Simulation summary

1. MoSeTe (R3m): PBE+D3(BJ) ΔE_f -0.5 eV/atom
2. zincblende aluminium arsenide, -1% uniaxial strain along [001]: PBE+D3(BJ) (remark: doubtful: the result may have an error that comes from the set-up or the analysis) electron band mass 0.33 m₀ [experiment: unstrained AlAs (zinc blende, F-43m): electron mass = 0.71 m_e (density-of-states)]
3. B1 yttrium monoarsenide: AM05 V/N 24 Å³ per atom [experiment: volume = 24.21 Å³/atom (diffraction)]
4. ordered AlP0.5As0.5 (R3m): PET-OMAD-S (machine-learned potential) ΔE_f -0.5 eV/atom
5. HgTe (F-43m), on the lattice of CdTe: HSEsol computed E_g 0.0 eV [experiment: unstrained HgTe (F-43m): band gap = 0 eV (a semimetal, at an unstated temperature)]
6. NbMo2 (I4/mmm): PBE stiffness matrix element C13 142.4 GPa, stiffness matrix element C33 392.0 GPa, stiffness matrix element C44 82.93 GPa, Poisson's ratio from the Hill-averaged bulk and shear moduli 0.311, longitudinal wave velocity of the polycrystalline aggregate 6.137 km/s, speed of sound (shear waves, polycrystal) 3.214 km/s
7. Ru4Al3Si (Im-3m): PET-OMAD-S (machine-learned potential) VRH shear modulus G 111.0 GPa, Young's modulus E in the Hill approximation 284.8 GPa, highest Gamma-point phonon wavenumber of the calculated cell 371.6 cm^-1, E_mix (ref. RuAl and RuSi, both Pm-3m) -40.61 meV/atom, Poisson's ratio from the Hill-averaged bulk and shear moduli 0.283, longitudinal wave velocity of the polycrystalline aggregate 6.648 km/s
8. WNb (Pm-3m): PBEsol ΔE_f 0.0 eV/atom